First-principles data

Task: estimate the MACE-MPA-0 (machine-learned potential) result for Ni1 V5 (Cmmm).
Answer: formation energy -0.07 eV per atom

Task: estimate the DFT (r2SCAN) result for LaNiCu2 (R3m).
Answer: computed VBM–CBM gap 0.00 eV

Q: What does r2SCAN+SOC give for a Pb-on-In substitution (Pb(In)) in Ag1 Hf1 In1 S4 (Imma) (1 in 4)?
A: The substitutional energy is 1.49 eV.

Task: estimate the HSEsol result for neutral antisite In on the La sublattice (In(La)) in Al1 In1 La1 (Pnma) (24-atom cell).
Answer: DOS near EF (about ±0.4 eV) 0.516 states/eV per atom

Task: estimate the vdW-DF3-opt1 result for Ca1 Ge3 Mg4 (P4/mmm).
Answer: DOS near EF (about ±0.4 eV) 0.209 states/eV per atom

Task: estimate the TM result for F3 Se1 Sr3 (R-3).
Answer: computed largest spacing between adjacent energy levels near the Fermi level 1.847 eV and computed electronic gap between occupied and empty levels 0.684 eV

Task: estimate the DFT (r2SCAN) result for a neutral O vacancy in Ba2WAlO6 (I4/mmm) (30-atom cell).
Answer: mean radial shift ⟨Δr⟩ of the defect's first neighbours (negative if inward) 0.052 Å and maximum change in position of a host atom 0.110 Å

Task: estimate the DFT (r2SCAN) result for a (010) slab of O7 Ti2 V2 (C2/m) (12.8 Å film).
Answer: magnetic moment 0.36 μB/atom

Task: estimate the DFT (LDA) result for the (100) surface of YZnNiGe2 (I-4m2) (4.0 Å film).
Answer: vacuum work function 4.30 eV

Task: estimate the r2SCAN+SOC result for a neutral Y-on-Bi antisite in Y4Bi3 (I-43d) (28-atom cell).
Answer: DOS near EF (about ±0.4 eV) 0.909 states/eV per atom

Task: estimate the GAM result for an Al-on-Ni substitution (Al(Ni)) in Ba3 Ca1 Ni1 (R-3m) (1 in 7).
Answer: DOS near EF (about ±0.4 eV) 1.084 states/eV per atom

Task: estimate the DFT-PBEsol result for a Ni-on-Fe substitution (Ni(Fe)) in Fe1 Pt2 Ti1 (P4/mmm) (1 in 8) (remark: doubtful).
Answer: DOS near EF (about ±0.4 eV) 0.555 states/eV per atom, near-EF spin polarization -68.45 %, net spin magnetic moment per cell 12.9 μ_B and largest single-site spin moment (m_max) 2.281 μ_B

Q: What does DFT-PBEsol give for MgZr4InC2 (P-6m2)?
A: The DOS near EF (about ±0.4 eV) is 0.558 states/eV per atom.

Task: estimate the r2SCAN+rVV10 result for a neutral Co monovacancy (V(Co)) in Co1 Mn4 Ti5 (P4/mmm) (40-atom cell) (remark: doubtful).
Answer: DOS near EF (about ±0.4 eV) 0.846 states/eV per atom, near-EF spin polarization -56.23 %, net spin magnetic moment per cell 11.32 μ_B and largest single-site spin moment (m_max) 2.240 μ_B

Q: What does vdW-DF-C09 give for A15 Ti3Ir?
A: The DOS near EF (about ±0.4 eV) is 1.336 states/eV per atom.

Task: estimate the MS-PBEl result for a (101) slab of Al3 Nb1 Pd2 (P4/mmm) (8.5 Å film).
Answer: DOS near EF (about ±0.2 eV) 0.507 states/eV per atom

Q: What does r2SCAN+rVV10 give for Nb substituting for Ta (next to 5 Se and 1 Te) in Ta2W2Se7Te (Pm) (1 in 4)?
A: The a is 5.908 Å, the cell length b is 3.409 Å, the lattice constant c is 13.14 Å, the ⟨d⟩ from the doped site to its 6 NNs is 2.618 Å and the volume change per atom is -0.051 %.

Task: estimate the PET-OMat-S (machine-learned potential) result for Ca1 Ni3 Sb2 (C2/m).
Answer: formation energy -0.37 eV per atom

Task: estimate the hybrid DFT (HSE06) result for Ge2 O12 Si1 Zn6 (P1) (remark: doubtful: it includes the strain energy of another functional's geometry).
Answer: formation energy -1.84 eV per atom

Q: What does DFT (r2SCAN) give for the (11-20) surface of Na2SrO2 (P-3m1) (7.5 Å film)?
A: The computed VBM–CBM gap is 2.29 eV.

Q: What does HSE06+D3 give for a sheet of WMoS4 (Cm) (1 layer)?
A: The computed VBM–CBM gap is 2.32 eV.
Measurements on WMoS4 (alloy, P63/mmc) find a band gap of 2.2 eV (1 layer, 300 K, scanning tunnelling spectroscopy).

Q: What does DFT (LDA) give for a neutral As monovacancy (V(As)) (site 1 of 6) in Al5 As6 In2 Sb1 (Cm) (42-atom cell) (remark: doubtful: the moment doesn't fit the electron count, so bands are partly filled on this k-mesh)?
A: The net spin magnetic moment per cell is 0.601 μ_B and the largest single-site spin moment (m_max) is 0.140 μ_B.

Q: What does DFT (LDA) give for a Ta-on-vanadium substitution (Ta(V)) in Ni3 Se4 V1 (P-43m) (1 in 4)?
A: The DOS near EF (about ±0.4 eV) is 0.855 states/eV per atom.

Task: estimate the TPSS result for the (010) surface of Ge3Si (Pmc21) (20.6 Å film, hydrogen-capped).
Answer: E_vac − E_CBM 3.72 eV

Task: estimate the r2SCAN+D3(BJ) result for a sheet of Ga2Te5 (C2/m) (2 layers).
Answer: E_vac − E_CBM 4.15 eV

Q: What does DFT-PBEsol give for Y3Ag2In (P4/mmm)?
A: The DOS near EF (about ±0.2 eV) is 0.743 states/eV per atom, the Hill shear modulus is 29.35 GPa, the Young's modulus (Voigt–Reuss–Hill average) is 77.44 GPa, the elastic tensor component C11 is 93.56 GPa, the elastic tensor component C12 is 57.52 GPa and the elastic tensor component C13 is 60.77 GPa.

Q: What does DFT (LDA) give for a (10-10) slab of Ba1 Cu2 In1 (P63/mmc) (7.8 Å film) (remark: doubtful: it includes the strain energy of another functional's geometry)?
A: The γ_surf is 0.98 J/m2.

Q: What does DFT-PBEsol give for Pt substituting for W in WO3 (P4/nmm) (1 in 8) (remark: doubtful: the cell isn't fully relaxed)?
A: The computed largest spacing between adjacent energy levels near the Fermi level is 1.015 eV and the computed electronic gap between occupied and empty levels is 0.000 eV.
Measurements on undoped WO3 (phase not stated) find a band gap of 2.8 eV (orthorhombic).

Task: estimate the DFT-PBEsol result for a Li-on-Sn substitution (Li(Sn)) in Ag2 S4 Sn1 Ti1 (Pmn21) (1 in 4) (remark: doubtful).
Answer: computed largest spacing between adjacent energy levels near the Fermi level 0.658 eV

Q: What does hybrid DFT (HSE06) give for Mg3MnSn2Br18 (P-1)?
A: The magnetic moment is 0.12 μB/atom.

Q: What does DFT (LDA) give for a (11-20) slab of lithium niobate-type MgTiO3 (10.1 Å film) (remark: doubtful: it includes the strain energy of another functional's geometry)?
A: The γ_surf is 1.63 J/m2.

Q: What does hybrid DFT (HSE06) give for C1 Lu4 O3 (Pm-3m)?
A: The DOS near EF (about ±0.4 eV) is 0.222 states/eV per atom.